Within PET-OMAD-S (machine-learned potential), ScTaGa2As2 (space group F222) is found to have an average volume per atom of 16.6 Å^3/atom.
Within CHGNet 0.3.0 (machine-learned potential), face-centered cubic Ti is found to have an average volume per atom of 17.4 Å^3/atom. As measured, Ti (P63/mmc) has a volume of 17.64 Å³/atom (diffraction).
Within DFT-PBEsol, Hf4SnGeSi2O16 (space group P-4m2) (-1.6% uniaxial strain along [001]) is found to have an average volume per atom of 11.4 Å^3/atom.
β-Mg3As2 ((10-10) in-plane biaxial strain of +2%) was studied in revTPSS, where its average volume per atom equals 21.8 Å^3/atom. Measurements on unstrained Mg3As2 (Pn-3m) find a volume of 22.70 Å³/atom (diffraction).
ordered W0.5Mo0.5O3 (space group P2_1/m) was studied in PET-MAD-S 1.6 (machine-learned potential), where its average volume per atom equals 14.1 Å^3/atom.
Li2PdIn (space group F-43m) was studied in DFT-r2SCAN, where its average volume per atom equals 16.0 Å^3/atom.
Within vdW-DF-cx, ZrNb4C2N3 (space group R-3m) (under an applied pressure of 5 GPa) is found to have an average volume per atom of 11.0 Å^3/atom.
CsCl-type ZrRu (under an applied pressure of 10 GPa) was studied in RPBE, where its average volume per atom equals 16.9 Å^3/atom. In the lab, ZrRu (Pm-3m) at ambient pressure shows a volume of 17.16 Å³/atom (diffraction).